{"compound": "ordered Hf0.5Zr0.5Sn2S6", "system": "atomically thin sheet, uniaxial ε = +4% along the shortest lattice translation", "method": "GGA-PBE", "remark": "doubtful", "direction-averaged hole mass mh (harmonic mean) [m_e]": 0.695}
{"compound": "ordered W0.5Mo0.5S2", "space_group": "P-6m2, No. 187", "system": "-3% equibiaxial strain in (0001)", "method": "optB88-vdW", "direction-averaged hole mass mh (harmonic mean) [m_e]": 0.831}
{"compound": "K3CrF7", "space_group": "P4/mbm, No. 127", "method": "SevenNet-l3i5 (machine-learned potential)", "lowest ω_opt(Γ) (< 0 if imaginary) [cm-1]": -58.45}
{"compound": "ordered PtCoGe0.5Si1.5", "space_group": "Pm, No. 6", "method": "SevenNet-0 (machine-learned potential)", "B0 [GPa]": 162}
{"compound": "CoNiIn", "space_group": "P3m1, No. 156", "system": "+3% equibiaxial strain in (0001), other strain components zero", "method": "GGA-PBE", "magnetization M [Bohr magnetons per atom]": 0.43}
{"compound": "ordered Mg0.5Zn0.5Se0.75Te0.25", "space_group": "P3m1, No. 156", "method": "PET-MAD-S 1.6 (machine-learned potential)", "Voigt–Reuss–Hill shear modulus [GPa]": 20.27, "Hill-averaged Young's modulus [GPa]": 53.33, "elastic stiffness c11 [GPa]": 76.31, "elastic stiffness c12 [GPa]": 34.47, "elastic stiffness c13 [GPa]": 29.30, "elastic stiffness c33 [GPa]": 96.30}
{"compound": "RuCoPtSi6", "space_group": "Imm2, No. 44", "system": "+0.75% equibiaxial strain in (100)", "method": "PET-MAD-S 1.6 (machine-learned potential)", "remark": "doubtful: it relaxed to a cell whose proportions differ from the given one's by over 8%", "ΔE vs. the undeformed cell [meV/atom]": 0.709, "mean in-plane stress σ∥ (positive = tensile) [GPa]": 1.099}
{"compound": "Au3In2Sn", "space_group": "C2/m, No. 12", "method": "GGA-PBEsol", "unit-cell parameter a [Å]": 8.234, "b-axis lattice constant [Å]": 5.346, "unit-cell edge length c [Å]": 6.153, "volumetric mass density [g/cc]": 12.47, "mean nearest-neighbour distance [Å]": 2.736, "cell angle beta (conventional cell) [deg]": 112.5}
{"compound": "ordered Nb0.5Ta0.5MoS4", "space_group": "P-6m2, No. 187", "system": "at a pressure of 1 GPa", "method": "GFN1-xTB (tight binding)", "volume [Å³/atom]": 16.9}
{"compound": "LiBiF6", "space_group": "R-3", "method": "AM05", "enthalpy of formation [eV atom⁻¹]": -2.20}
{"compound": "α-NiS", "space_group": "P63/mmc", "experiment": "volume 13.71 Å³/atom (300 K, diffraction)", "method": "PET-OMat-S (machine-learned potential)", "volume [Å³/atom]": 13.3}
{"compound": "ordered Hg0.5Zn0.5S0.375Te0.625", "space_group": "P3m1, No. 156", "system": "+2.4% strain applied along the [1-100] axis", "method": "GGA-PBEsol", "average strain perpendicular to the loading direction [%]": -0.788}